C2H12Br4HgN6 (C2/c): calculated and measured properties

Volume
- calculated, r²SCAN+rVV10: 13.3 Å³/atom
- measured: 13.91 Å³/atom (298 K, diffraction)